Simulation summary

Compound & Symmetry & System & Functional & Remark & Result & observed \\
\hline
tetragonal lanthanum oxytelluride (103) with a B3 aluminum antimonide (110) overlayer & - & - & r2SCAN+rVV10 & - & work of separation W$_{sep}$ 0.852 J/m^2; minimum interfacial distance 1.82 Å; potential step due to the interface dipole 1.87 eV & - \\
B6P & R-3m & partner: Ag(001) & r2SCAN+rVV10 & - & adhesion energy per unit area on Ag(001) calculated with r2SCAN+rVV10 2.63 J/m^2; wetting ratio with the silver (001) surface calculated using r2SCAN with the rVV10 van der Waals correction 1.03; interfacial energy γ with the silver (001) surface calculated using r2SCAN+rVV10 2.19 J/m^2 & - \\
hexagonal boron nitride (0001)/cubic ceria (111) heterojunction & - & - & r2SCAN+rVV10 with HSE06 band edges & - & VBO (BN relative to CeO$_{2}$) 1.29 eV; CBO (BN relative to CeO$_{2}$) 3.33 eV & - \\
beta-MgPd$_{3}$ (221) surface & - & - & r2SCAN & - & workfunction 4.43 eV & - \\
tungsten monoboride (WB) & Fm$\bar{3}$m & - & r2SCAN & - & mean atomic volume 11.0 Å³ per atom & WB (I41/amd): volume = 10.27 Å³/atom (diffraction) \\
amorphous SiO$_{2}$/HfO$_{2}$ gate stack with 50% Al–50% Ba oxide dipole layer & - & - & r2SCAN & a learned potential made the glass & ΔV$_{T}$ -0.695 V; added stack thickness Δt 2.52 Å; E$_{form}$ per cation w.r.t. crystalline oxide -0.731 eV & - \\
orthorhombic AlGaN$_{2}$ (100) [wurtzite (11-20)] with an orthorhombic perovskite yttrium scandate (110) overlayer & - & - & r2SCAN+rVV10 & - & work of separation W$_{sep}$ 2.66 J/m^2; minimum interfacial distance 1.77 Å; potential step due to the interface dipole -1.96 eV & - \\
tetragonal bismuth oxyselenide (101)/rhombohedral antimony triiodide (0001) heterojunction & - & - & r2SCAN+rVV10 with HSE06 band edges & - & VBO (Bi$_{2}$O$_{2}$Se relative to SbI$_{3}$) 1.55 eV; CBO (Bi$_{2}$O$_{2}$Se relative to SbI$_{3}$) 0.310 eV & - \\